Computed values

[r²SCAN] Li9MgB9 (Cm): volume = 10.4 Å³/atom
[r²SCAN] LiSr2Ge3 (Fmmm): magnetic moment = 0.00 μB/atom
[HSE06+D3] Zn2TeI2 (R-3m): volume = 32.3 Å³/atom
[r²SCAN] Na2UTiO6 (P21/c): formation energy = -2.95 eV/atom
[TASK] ReSeS (F-43m): calculated band gap = 0.81 eV [experiment: ReSeS (alloy, P-1): optical gap = 1.39 eV (exciton peak in optical absorption)]
[r2SCAN+rVV10] Ba(OH)F (Imm2) (remark: without LO-TO splitting): highest zone-center phonon = 3588 cm-1
[r²SCAN] Y3Ir2Ge3 (Cmcm): root-mean-square Fermi velocity = 4.37 10⁵ m/s
[PBEsol] RbGaH4 (F-43m), window: 1500 3000: strongest Raman line between 1500 and 3000 cm⁻¹ = 1790 cm⁻¹, scattering efficiency of the strongest Raman line between 1500 and 3000 cm⁻¹ = 999.4 10⁻⁹ per cm and steradian, scattering efficiency of all the Raman lines between 1500 and 3000 cm⁻¹, longitudinal ones aside = 1294.0 10⁻⁹ per cm and steradian, share of the strongest Raman line between 1500 and 3000 cm⁻¹ in the area of all above 50 cm⁻¹, longitudinal ones aside = 61 %, highest vibration at Γ, without the longitudinal shift = 1790 cm⁻¹
[r2SCAN+rVV10] NaScTe2 (R-3m): volume = 28.4 Å³/atom
[HSE06] Y2HfO5 (Cmcm): static dielectric constant = 11.1
[HSE06 with spin-orbit coupling] LaBi2Te2I5 (P21/m): spin splitting at the conduction edge in HSE06 = 0.000 meV, band gap with spin-orbit coupling in HSE06 = 0.05 eV, spin splitting at the valence edge in HSE06 = 0.000 meV, linear coefficient of the conduction edge's spin splitting in HSE06 = 0.00 eV Å, Rashba coefficient of the valence edge in HSE06 = 0.00 eV Å, excess of the least direct gap over the band gap with spin-orbit coupling in HSE06 = 0.00 eV
[r²SCAN] LuYS2 (R-3m): density = 6.75 g/cm³, energy above competing phases = -2 meV/atom, cohesive energy = 5.76 eV/atom, states at Fermi level = 0.43 per eV per atom
[r²SCAN] TeSe2 (C2): volume = 31.1 Å³/atom
[PET-OMAD, anharmonic (SCPH), at 300 K (on a structure that the potential relaxed and DFT didn't)] CsSnI3 (Pm-3m), temperature: 300: volume at 300 K by SCPH in a learned potential = 47.36 Å³ per atom [experiment: CsSnI3 (Pnma): volume = 43.59 Å³/atom (300 K, diffraction)]
[r2SCAN, from the optical spectrum] YCu2 (Imma): plasma energy of the free electrons = 4.32 eV
[r2SCAN+rVV10 with independent particles and HSE06's gap, at 589 nm] Cs2Ge2Se5 (C2/c): birefringence at 589 nm, if that lies below the direct gap = 0.046, refractive index at 589 nm, if that lies below the direct gap = 2.36
[BEEF-vdW] SrAuSi (P-6m2): magnetic moment = 0.00 μB/atom
[r2SCAN+rVV10] BiCl (C2/m): volume = 31.0 Å³/atom
[anisotropic Eliashberg theory in PBEsol] MgNb2MoH4 (P4/mmm): superconducting temperature by anisotropic Eliashberg theory = 2.1 K
[r2SCAN+rVV10] KBaP (F-43m): density = 3.14 g/cm³, energy above competing phases = 13 meV/atom, cohesive energy = 3.11 eV/atom
[r²SCAN] SrLa3Cd2 (P4/mmm): magnetic moment = 0.00 μB/atom
[r2SCAN+rVV10] monoclinic Cu2GeS3 (Cc): volume = 18.1 Å³/atom
[r2SCAN+rVV10 with independent particles and HSE06's gap, where absorption reaches 1 per μm] HgIn2Se2 (P-3m1): photon energy at which absorption reaches 1 per μm = 1.12 eV
[rev-vdW-DF2] Pd2SBr2 (I41/amd): volume = 29.1 Å³/atom